r2SCAN+SOC predicts that CaAuZn (Pnma, #62) has a D(E) averaged from about 0.4 eV below to about 0.4 eV above EF of 0.494 states/eV per atom.
DFT (r2SCAN) gives Sr2AuP (R3m, #160) a calculated band gap of 0.6 eV.
r2SCAN-L gives PdAuSn6 (R-3, #148) (with the lattice vectors of NiAuSn6) a D(E) averaged from about 0.2 eV below to about 0.2 eV above EF of 0.410 states/eV per atom.
HSE03 gives Sr2InBi5 (Cmmm) a D(E) averaged from about 0.2 eV below to about 0.2 eV above EF of 0.442 states/eV per atom and a ΔE (vs. I4/mmm phase) of 6.45 meV atom⁻¹.
DFT (r2SCAN) gives Tl6WO12 (R-3) a cell volume per atom of 14 Å^3/atom.
PET-OMat-S (machine-learned potential) gives RbCaSbBr6 (P-31m) a formation energy of -1.5 eV/atom.
PET-MAD-S 1.6 (machine-learned potential) predicts that BaSrGe2Se4 (P2/m, #10) (with the lattice vectors of BaSrSn2Se4) has a bulk modulus B0 of 36 GPa.
MACE-MPA-0+D3(BJ) (machine-learned potential) gives Mg4Nb2S9 (P63/m) a cell volume per atom of 20 Å^3/atom.
PBEsol+SOC gives CrInF6 (R-3, #148) a largest atomic spin magnetic moment of 2.790 Bohr magnetons and a largest orbital moment magnitude on any atom of 0.040 Bohr magnetons.
HSE06+D3 gives PNS2Cl6 (Immm) a cell volume per atom of 25 Å^3/atom.
MACE-MPA-0 (machine-learned potential) gives Zr2Nb3CrN6 (P3m1, #156) a C44 of 149.5 GPa, a Voigt-Reuss-Hill Poisson ratio ν_VRH of 0.336, a vL (polycrystal) of 7.383 km s⁻¹, a S-wave velocity of the polycrystalline material of 3.669 km s⁻¹ and a Debye temperature from elastic constants of 551.4 K.
GAM gives CdIn7 (Fm-3m, #225) (remark: doubtful) a D(E) averaged from about 0.2 eV below to about 0.2 eV above EF of 0.377 states/eV per atom.
Stillinger-Weber (force field) gives zinc-blende HgSe (F-43m, #216) (remark: without LO-TO splitting) a maximum zone-center phonon frequency (no LO-TO splitting) of 216 1/cm. Experiment gives it a highest zone-centre phonon of 133 cm⁻¹ (90 K, Raman scattering).
rev-vdW-DF2 predicts that HP1-SiS2 (P21/c, #14) (-2.4% [001] uniaxial strain) has an orientationally averaged effective hole mass (harmonic average) of 1.270 m0, a strain energy of 2.144 meV atom⁻¹ and a uniaxial stress (tension positive) of -1.203 GPa.
rev-vdW-DF2 gives RuO4 (C2/c, #15) (under biaxial strain of +2% in the (001) plane, other dimensions fixed) a strain energy of 0.101 meV atom⁻¹ and an average in-plane normal stress (+ tensile, − compressive) of 0.477 GPa.
DFT (r2SCAN) predicts that Mg2TiPb (P4/mmm) (on the lattice of Mg2TiHg) has a Debye temperature from elastic constants of 359.0 K.
PBEsol+U predicts that an isolated sheet of GdI3 has a largest atomic spin magnetic moment of 7.046 Bohr magnetons.
DFT-PBEsol gives Li2CdGe (Fm-3m, #225) a cell volume per atom of 16 Å^3/atom.
BEEF-vdW gives RhNiAgIn3 (Amm2) (+2% biaxial strain in the (001) plane, other dimensions held) a D(E) averaged from about 0.2 eV below to about 0.2 eV above EF of 0.505 states/eV per atom and an average in-plane normal stress (+ tensile, − compressive) of 3.617 GPa.
vdW-DF-C09 gives alpha-SnSe (Pnma) (+1.5% uniaxial strain along [001]) a calculated band gap of 0.7 eV. As measured, unstrained SnSe (orthorhombic GeS type, Pnma) has a band gap of 0.9 eV.
rev-vdW-DF2 gives PdGeS2Te (C2/m) a calculated smallest direct gap of 0.697 eV.
DFT-PBEsol predicts that CuCNO (P63mc) has a RI at 193 nm of 1.424, an imaginary refractive index (193 nm) of 1.003 and a directionally averaged long-wavelength refractive index of 2.066.
r2SCAN+rVV10 gives Mo2TaS6 (C2/m) a mass density of 5.486 g/cm3, an average nearest-neighbour interatomic distance of 2.407 Å, a unit-cell edge length a of 13.29 Å, a lattice constant b of 3.291 Å, a length of lattice vector c of 8.395 Å and a ∠(a, c) of the conventional cell of 111.3 deg.
DFT (r2SCAN) gives MnCo5Sb (P4/mmm, #123) (remark: doubtful: it relaxed to a cell whose proportions differ from the given one's by over 8%) a D(E) averaged from about 0.2 eV below to about 0.2 eV above EF of 0.734 states/eV per atom, an electron spin polarization in an energy window around EF of -48.14 %, a largest atomic spin magnetic moment of 3.463 Bohr magnetons and an atomic orbital magnetic moment (most magnetic element) of 0.012 Bohr magnetons.